Computed values

crystal  symmetry  system  functional  remark  result  observed
tetragonal WRuNi2  I4/mmm  -  DFT (LDA)  doubtful: it includes the strain energy of another functional's geometry  ΔHf -0.04 eV atom⁻¹  -
tetragonal HfPtCuIn  P4222  -  DFT-r2SCAN  -  density of electronic states g(E) within roughly 0.4 eV on either side of the Fermi level 0.435 states/eV per atom; energy relative to the F-43m ordering 122.5 meV/atom  -
C28H12F4N4O2S2  P-1  -  r2SCAN+D3(BJ)  doubtful  me* 1.86 m_0  -
D03-ordered Fe3Al  -  +1.5% uniaxial strain along [110]  DFT (LDA)  -  local orbital moment on the most magnetic species 0.039 μB; energy relative to the unstrained structure 1.993 meV/atom; applied uniaxial stress (σ > 0 for tension) 3.886 GPa  -
rhombohedral Y6RuO12  R-3  -  DFT-PBEsol  -  net spin moment 0.11 μB/atom  -
tetragonal RuCo2CuAl4  I4/mmm  -  MS-PBEl  -  calculated band gap 0.00 eV  -
tetragonal TiNi6Si  P4/mmm  -  WC  -  mean atomic volume 10.9 Å³ per atom  -
trigonal Cd2SSe  P3m1  -  DFT-r2SCAN  -  theoretical density 5.134 g/cm³; ⟨dNN⟩ 2.577 Å; a-axis length 4.253 Å; unit-cell edge length c 6.936 Å; average distance from the Cd site to its 4 nearest neighbors 2.604 Å  -
Fe3Ni  P4/mmm  -  vdW-DF-cx  -  mean atomic volume 11.2 Å³ per atom  -
orthorhombic Fe5Co2Ni  Cmm2  -  DFT (LDA)  -  density of electronic states g(E) within roughly 0.2 eV on either side of the Fermi level 1.240 states/eV per atom; spin polarisation in the vicinity of the Fermi level -30.32 %; largest local spin magnetic moment μ_spin 2.364 μB  -
orthorhombic Pb4Ge3Sn  Cmm2  +3% biaxial strain in the (100) plane  AM05  -  calculated band gap 0.00 eV  -
RbK2Cu3Bi2  R-3m  -  DFT-HSE06  -  ΔHf -0.23 eV atom⁻¹  -
cubic TaNbWMo  F-43m  -  DFT-HSE06  -  density of electronic states g(E) within roughly 0.2 eV on either side of the Fermi level 0.598 states/eV per atom; average vF 7.819 10⁵ m/s; modulus of rigidity (Hill average) 63.27 GPa; VRH Young's modulus 175.1 GPa; stiffness matrix element C11 396.6 GPa; stiffness matrix element C12 179.3 GPa  TaNbWMo (alloy, Im-3m): Young's modulus = 220 GPa (296 K, static compression test)
orthorhombic PtCu3  Pmm2  -2% uniaxial strain along [010]  DFT-PBEsol  -  optical reflectivity at a wavelength of 589 nm 64.74 %; refractive index n (λ = 589 nm) 2.308; extinction coefficient at 589 nm 3.904; extinction coefficient at 193 nm 1.680  -
trigonal RbAlBiH  P3m1  -  MS2  -  mean atomic volume 28.2 Å³ per atom  -
tetragonal USAs  P4/nmm  -  WC  -  calculated band gap 0.00 eV  band gap = 0 eV (a metal, no gap)
hexagonal CsLaS2  P63/mmc  -  DFT-PBEsol  without LO-TO splitting  top zone-centre optical mode 262 1/cm  -
pyrite-type MgTe2  -  -  DFT-PBEsol  doubtful  static k value 14.7  -
SeTe  C2/m  -  HSE06+D3(BJ)  -  calculated band gap 0.00 eV  Se0.5Te0.5 (alloy, P3121): optical gap = 0.75 eV (approximate, nominal composition, optical absorption)
LiY2RuO6  P21/c  -  DFT-PBEsol  -  net spin moment 0.30 μB/atom  -
triclinic ICl3  P-1  at 1 GPa  mTASK  -  harmonic average of the effective mass of holes over crystal directions 2.082 m_0  -
cubic BaPdZn3  Pm-3m  at 6 GPa  DFT (LDA)  -  mean atomic volume 20.1 Å³ per atom  -
orthorhombic Cu2ZnSnS4  Ama2  -  DFT-HSE06  -  calculated band gap 0.00 eV  -
D019 Fe3Ga  P63/mmc  +3% biaxial strain in the (0001) plane  DFT-PBEsol  -  a-axis length 5.247 Å; unit-cell edge length c 4.032 Å; theoretical density 8.197 g/cm³; ⟨dNN⟩ 2.500 Å; shortest Ga–neighbor distance in the first coordination shell 2.568 Å; first-shell Ga bond distance (max.) 2.624 Å  -